DFT results

Crystal, Symmetry, Functional, Remark, Formation energy [eV/atom], lab value
Pt2Al, Pnma, LDA, -, -0.88, Pt2Al (Pmma): formation enthalpy = -264 kJ/mol (quoted from the de Boer 1988 and Pretorius 1991 compilations)
Cs₂TaF₂Br₄, No. 12, r2SCAN+rVV10+SOC, -, -2.28, -
Ca₄Au₆In₂AlGa₇, No. 121, PBEsol, -, -0.55, -
NdB3O6, C2/c, r2SCAN, doubtful: it includes the strain energy of another functional's geometry, -2.99, -
NbV₂B₆, No. 166, r2SCAN, -, -0.73, -
CsBr₂, No. 12, r2SCAN, -, -1.52, -
CaSiO₃ (monocalcium silicate), No. 63, MACE-MPA-0 (machine-learned potential), -, -2.86, "CaSiO3 (β (wollastonite), P-1): formation enthalpy = -378.6 kcal/mol, or -3.284 eV/atom (298 K)"
Sc₂Ti₂Sn₂N, No. 139, r2SCAN+rVV10, doubtful: it includes the strain energy of another functional's geometry, -1.09, -
Ru₂Ni₃Al₃Si₂, No. 38, MACE-MPA-0 (machine-learned potential), -, -0.63, -
SrSiV₂O₈, No. 147, BEEF-vdW, doubtful: it includes the strain energy of another functional's geometry, -2.64, -
PbCd3Se4, Pm, HSE06, -, -0.65, -
TiSi (titanium monosilicide), No. 65, PET-OMat-S (machine-learned potential), doubtful: a label or description may not fit the structure that was computed, -0.54, TiSi (Pnma): formation enthalpy = -159 kJ/mol